[GGA-PBE] LiInSe (space group P4/mmm, tetragonal): E_form = -0.51 eV atom⁻¹
[PBEsol+D3(BJ)] Cu2LiNaSe2 (space group Immm, orthorhombic) (remark: doubtful: it includes the strain energy of another functional's geometry): E_form = -0.36 eV atom⁻¹
[SevenNet-l3i5+D3(BJ) (machine-learned potential)] GdOBr (space group P4/nmm, tetragonal), ε_biax = -3% in the (001) plane, all other strains zero (remark: without LO-TO splitting): highest-frequency Γ mode without LO–TO splitting = 531 cm-1
[rev-vdW-DF2] ordered WSe0.5Te1.5 (space group P3m1, trigonal): E_form = -0.08 eV atom⁻¹
[GGA-PBEsol] MoReS4, sheet, +1.6% biaxial strain in its plane: workfunction = 4.36 eV
[PET-OMat-S (machine-learned potential)] Sn4NbSc (space group F222, orthorhombic): atomic volume = 22.4 A^3/atom
[EAM (force field)] tetrataenite (FeNi): GH = 52.95 GPa, VRH Young's modulus = 140.9 GPa, elastic stiffness c11 = 258.1 GPa, elastic stiffness c12 = 34.39 GPa, elastic stiffness c13 = 123.1 GPa, elastic stiffness c33 = 171.1 GPa
[GGA-PBEsol] Si9C (space group Cm, monoclinic): atomic volume = 17.7 A^3/atom
[GGA-PBE] TiZrPb2O6 (space group Amm2, orthorhombic): a-axis length = 8.011 Å, lattice parameter b = 5.851 Å, unit-cell edge length c = 6.058 Å, density = 7.597 g/cm3, mean nearest-neighbour (NN) spacing = 2.026 Å
[SevenNet-l3i5 (machine-learned potential)] Li4GeSiP4 (space group Amm2, orthorhombic) (remark: doubtful: it relaxed to a cell whose proportions differ from the given one's by over 8%): lowest zone-center optical phonon frequency (negative if imaginary) = -47.58 cm-1
[GGA-PBEsol] InGaAsSb (space group Pm), -1.5% biaxial strain in the (010) plane: calculated band-gap energy = 0.00 eV
[WC] Ba2RuNbO6 (space group P4/mmm), +2% uniaxial strain along [110]: calculated band-gap energy = 0.00 eV
[GGA-PBEsol] Ru2Sc (space group P63/mmc, hexagonal), biaxially strained by +0.75% in the (10-10) plane: atomic volume = 15.9 A^3/atom
[r²SCAN+D3(BJ)-ATM] ordered ZnSe0.75Te0.25 (space group P3m1, trigonal): E_form = -0.73 eV atom⁻¹
[rSCAN] HfGeO4 (space group Cmmm, orthorhombic): harmonic mean of the directional hole effective masses = 1.660 m0
[LDA+U] H4MgZnO4 (space group C2/m, monoclinic): conduction-band effective mass = 0.38 m0
[SevenNet-0 (machine-learned potential)] ScHgF4 (space group R-3m, rhombohedral): lowest zone-center optical phonon frequency (negative if imaginary) = 50.99 cm-1
[r²SCAN] L12 SnPt3: atomic volume = 16.4 A^3/atom; vs experiment: volume = 16.00 Å³/atom (diffraction)
[HSE06@PBE] rhombohedral BiAlO3 (space group R3c), +1.8% shear strain between [0001] and [1-100]: calculated smallest direct gap = 4.039 eV
[optB88-vdW] ordered GeSe0.5Te0.5 (space group R-3m, rhombohedral): atomic volume = 26.0 A^3/atom
[GGA-PBE] Cu2InAlO4 (space group P-3m1), +3.6% uniaxial strain along [1-100]: mean strain normal to the load axis = -0.890 %
[MACE-MPA-0+D3(BJ) (machine-learned potential)] GeHf2O6 (space group C2, monoclinic): E_form = -2.88 eV atom⁻¹
[PW91] YTaO4 (space group P-4m2) (remark: doubtful): harmonic mean of the directional hole effective masses = 1.363 m0
[r²SCAN] Pb2SnTiO6 (space group Pmm2): calculated band-gap energy = 2.73 eV
[GGA-PBE] ordered TiSi0.75Ge0.25 (space group P2/m, monoclinic), biaxially strained by +0.5% in the (001) plane: atomic volume = 15.2 A^3/atom
[PET-OMat-S (machine-learned potential)] ZnInGaTe4 (space group C2): E_form = -0.39 eV atom⁻¹
[GGA-PBEsol] Ga2Y (space group P6/mmm, hexagonal), uniaxially strained by +3% along [0001] (remark: doubtful: two programs disagree under PBEsol): longitudinal stress in uniaxial tension (+) or compression (−) = 3.137 GPa
[SevenNet-l3i5 (machine-learned potential)] CdZn3O4 (space group Cm), +2.25% biaxial strain in the (001) plane, other dimensions held: strain energy per atom = 10.62 meV per atom, mean in-plane normal stress in the tension-positive convention = 5.383 GPa
[GGA-PBE] MgLa (space group Pm-3m, cubic), at the lattice parameters of LaZn: average DOS within approximately ±0.2 eV of the Fermi level = 0.899 states/eV per atom, average band velocity magnitude at EF = 4.413 10⁵ m/s
[GGA-PBE] Zn2CdMgS4 (space group Pm, monoclinic), ε_biax = +3% in the (001) plane, all other strains zero: mean nearest-neighbour (NN) spacing = 2.431 Å, shortest center-to-vertex distance in the Cd coordination polyhedron = 2.589 Å, maximum first-shell bond length around cadmium = 2.596 Å
[GGA-PBEsol] V2Ti2Si3Ge (space group Pmm2, orthorhombic), uniaxially strained by -3% along [001]: average DOS within approximately ±0.2 eV of the Fermi level = 0.640 states/eV per atom, strain energy per atom = 6.720 meV per atom, longitudinal stress in uniaxial tension (+) or compression (−) = -5.306 GPa
[r²SCAN+D3(BJ)] γ-Si3N4, biaxially strained by -0.75% in the (001) plane: strain energy per atom = 1.923 meV per atom, mean in-plane normal stress in the tension-positive convention = -4.933 GPa